M06 predicts that HfPtSSe$_3$ (Cm) has an optical absorption threshold at 10 per micron of 2.749 eV, an optical reflectivity at a wavelength of 589 nm of 30.28 %, a refractive index at 589 nm of 3.447, an imaginary refractive index (589 nm) of 0.000, a refractive index at 193 nm of 2.291 and an imaginary refractive index (193 nm) of 1.475.
PET-OMat-S+D3(BJ) (machine-learned potential) predicts that ordered In$_{0.5}$Al$_{0.5}$Cl$_3$ (C2) has a bulk modulus K of 18 GPa.
EAM (force field) gives γ-MoNi$_3$ ((001)-plane biaxial strain: +2.4%) an E$_{strain}$ of 7.401 meV/atom and an average in-plane stress (σ$_{xx}$ + σ$_{yy}$)/2 (tensile > 0) of 3.977 GPa.
r2SCAN predicts that GeO$_8$Sb$_2$Sr (C2/m) has a heat of formation of -1.79 eV/atom.
HISS gives GeC (P3m1) (at 6 GPa) a theoretical band gap of 3.22 eV.
PBEsol gives Ta5Ga6 (Cmmm) (at 10 GPa) an electronic DOS in a window of about ±0.4 eV centered on the Fermi energy of 0.418 states/eV per atom.
PBEsol gives Sc4SbTe2Se (I4/mmm) an electronic DOS in a window of about ±0.2 eV centered on the Fermi energy of 0.584 states/eV per atom.
r2SCAN+D3(BJ) gives C6H4F8N2O6 (P-1) (at 0.5 GPa) (remark: doubtful) a CBM effective mass of 8.25 mₑ.
r2SCAN gives CoLa$_2$Ni$_4$Si$_3$ (P-4m2) a volume per atom of 16.0 Å^3/atom.
As measured, NbS2 (phase not stated) has a formation enthalpy of -356 kJ/mol (298.15 K). r2SCAN gives NbS2 (Pa-3) (remark: doubtful: it includes the strain energy of another functional's geometry) a heat of formation of -0.82 eV/atom.
PBEsol gives Cl$_6$CrCs$_2$In (Fm-3m) (remark: not the ground state) a m$_h$* (harmonic average over directions) of 0.464 mₑ, an arithmetic mean of the Voigt and Reuss shear moduli of 10.89 GPa, a VRH Young's modulus of 28.27 GPa, a single-crystal elastic constant C11 of 51.03 GPa, a single-crystal elastic constant C12 of 9.50 GPa and a single-crystal elastic constant C44 of 6.85 GPa.
PBEsol gives Al$_4$GaN$_8$Sc$_3$ (Cm) (+2% biaxial strain in (010), no Poisson relaxation) a CBM effective mass of 0.32 mₑ.
r2SCAN predicts that LiNaRaSnTe$_4$ (I-4) has a m$_h$* (harmonic average over directions) of 1.034 mₑ and a median of the optical transition energies of 4.678 eV.
r2SCAN+rVV10 predicts that Ti2ReSe2Te4 (P3m1) has an electronic DOS in a window of about ±0.2 eV centered on the Fermi energy of 0.475 states/eV per atom, a spin polarization P close to the Fermi level of 43.87 % and a largest local spin magnetic moment μ$_{spin}$ of 0.634 μ_B.
SevenNet-l3i5 (machine-learned potential) gives Fe$_2$HfRu$_2$Ti$_2$Zr (P-4m2) a volume per atom of 15.4 Å^3/atom.
Experimentally, TaS2 (P63/mmc) has a volume of 19.18 Å³/atom (diffraction). vdW-DF3-opt2 gives 2H-TaS2 (P63/mmc) a volume per atom of 18.9 Å^3/atom.
MACE-MPA-0 (machine-learned potential) gives AgAlBa$_2$ (R3m) a volume per atom of 44.0 Å^3/atom.
PBEsol predicts that Tl4Se5Te (I4/m) (at 1.5 GPa) has an electronic DOS in a window of about ±0.2 eV centered on the Fermi energy of 0.528 states/eV per atom.
PBEsol predicts that Al$_3$FeRu$_4$ (P4/mmm) has a volume per atom of 12.9 Å^3/atom.
r2SCAN gives CoCrPt$_6$ (P4mm) (+2% biaxial strain in (001), no Poisson relaxation) a net magnetization of 0.00 μB per atom.
r2SCAN predicts that FeSc$_2$Si$_2$ (Immm) has a volume per atom of 15.9 Å^3/atom.
BLYP gives Al$_6$CuIrPt (P4mm) an electronic DOS in a window of about ±0.2 eV centered on the Fermi energy of 0.413 states/eV per atom.
r2SCAN gives Ag$_2$BeGeO$_4$ (I-4) a heat of formation of -1.48 eV/atom.
PBEsol gives BiIn (P4/nmm) (-3.6% biaxial strain in (100), no Poisson relaxation) (remark: doubtful) an electronic DOS in a window of about ±0.2 eV centered on the Fermi energy of 0.287 states/eV per atom, a mean Fermi speed of 6.721 10⁵ m/s and an E$_{strain}$ of 23.69 meV/atom.
r2SCAN predicts that AlCo (Pnma) (fixed TiCo cell) has an avg. NN distance r$_{NN}$ of 2.434 angstrom and an average distance from the Al site to its 11 nearest neighbors of 2.650 angstrom.
RPA@r2SCAN predicts that Si$_5$Sn (Cmmm) (remark: doubtful: it includes the strain energy of another functional's geometry) has a heat of formation of 0.67 eV/atom.
PET-OMat-S (machine-learned potential) gives HfO$_4$Ta (C2/m) a bulk modulus K of 181 GPa.
PET-OMat-S (machine-learned potential) predicts that ordered In$_{0.8}$Al$_{0.2}$As (Cm) has a heat of formation of -0.28 eV/atom.
r2SCAN+D3(BJ) gives C$_2$H$_2$N$_2$S (Pnma) a lowest q = 0 optical phonon frequency ν$_{opt}$ (minus sign if imaginary) of 17.19 cm^-1.
r2SCAN+SOC gives Au$_4$Ge (I4/m) a heat of formation of 0.11 eV/atom.
mBEEF gives Ba2PrRuO6 (P4/mmm) (P4/mmm order with 67% unlike pairs) (remark: doubtful: it includes the strain energy of another functional's geometry) an energy difference ΔE with respect to the Fm-3m ordered configuration of 46.06 meV/atom.
BEEF-vdW predicts that As$_4$Te$_3$ (R-3m) (remark: doubtful) has an electronic DOS in a window of about ±0.4 eV centered on the Fermi energy of 0.200 states/eV per atom.